Simulation summary

Formula  Space group  Functional  Remark  Volume [Å³/atom]  measured
Na<sub>2</sub>CdSiSe<sub>4</sub>  I-4, no. 82  GGA-PBEsol  -  27.4  -
Sn<sub>4</sub>SO<sub>7</sub>  R3, no. 146  GGA-PBEsol  -  12.1  -
Nb<sub>5</sub>CoRu<sub>5</sub>Pt  Imm2, no. 44  GGA-PBEsol  -  15.0  -
MnFeCo<sub>4</sub>Ni<sub>4</sub>  Pmm2, no. 25  SevenNet-0 (machine-learned potential)  -  10.8  -
ordered PbS<sub>0.75</sub>Se<sub>0.25</sub>  Pmmn, no. 59  PET-OMAD-S (machine-learned potential)  -  26.4  -
Hf4TiN5  I4/m  PET-OMAD-S (machine-learned potential)  -  11.0  -
ZrPt<sub>4</sub>Pd  Cmcm, no. 63  EAM (force field)  -  16.5  -
CsRbSr2Sb2  P4mm  r²SCAN  -  47.3  -
Co<sub>6</sub>ZnCd<sub>2</sub>Si<sub>3</sub>  Cmmm, no. 65  GGA-PBEsol  doubtful: it relaxed to a cell whose proportions differ from the given one's by over 8%  11.8  -
Mo2Co3RhCu2  C222  GGA-PBEsol  doubtful: it relaxed to a cell whose proportions differ from the given one's by over 8%  12.0  -
CrAl<sub>3</sub>  P6<sub>3</sub>/mmc, no. 194  TM  -  14.3  -
NiPd<sub>3</sub>Pt<sub>4</sub>Sn<sub>4</sub>  Cm, no. 8  GGA-PBEsol  -  16.7  -
ordered In<sub>0.375</sub>Ga<sub>0.125</sub>Al<sub>0.5</sub>As  Pm, no. 6  vdW-DF2  -  27.7  -
IrNi3CuAl5  P4mm  r²SCAN  -  12.3  -
Al2TeSSe  Cc  r²SCAN  -  28.7  -
La<sub>4</sub>Pd<sub>3</sub>Rh  Cm, no. 8  GGA-PBEsol  -  24.0  -
Ir<sub>4</sub>CuAl<sub>3</sub>  Fmmm, no. 69  r²SCAN  -  13.3  -
CuIn<sub>4</sub>  P4/nbm, no. 125  r²SCAN  doubtful  23.9  -
ordered Ta<sub>0.25</sub>Nb<sub>0.75</sub>Zn<sub>3</sub>  P-6m2, no. 187  GGA-PBEsol  -  15.1  -
MnVSn<sub>2</sub>Se<sub>8</sub>  P-1, no. 2  BEEF-vdW  not the ground state; doubtful: it relaxed to a cell whose proportions differ from the given one's by over 8%  26.4  -
EuPd<sub>5</sub>  Cmmm, no. 65  GGA-PBEsol  -  17.7  -
Ta2NbMo5  I4/mmm  GGA-PBEsol  -  16.1  -
MgHfCuZn  F-43m, no. 216  PET-OMat-S (machine-learned potential)  -  16.6  -
Au<sub>2</sub>In  I4/mcm, no. 140  r²SCAN  -  20.8  -
V2Sn3S10  C2/m  rVV10  -  21.5  -
HfRhNiZn  I-4m2, no. 119  r²SCAN  -  14.4  -
Mg<sub>5</sub>In  R32, no. 155  r²SCAN  -  22.5  -
La<sub>2</sub>Y<sub>6</sub>Ag<sub>3</sub>Au  I4mm, no. 107  GGA-PBEsol  -  26.1  -
IrBr3  C2/m  r2SCAN+rVV10  -  26.2  volume = 25.96 Å³/atom (diffraction)
Rb2PdSe2  Immm  GGA-PBEsol  -  28.6  -
BaZnS2  P42/m  GGA-PBEsol  -  30.6  -
In<sub>4</sub>GaAs<sub>4</sub>N  I4/m, no. 87  PET-MAD-S 1.6 (machine-learned potential)  -  20.2  -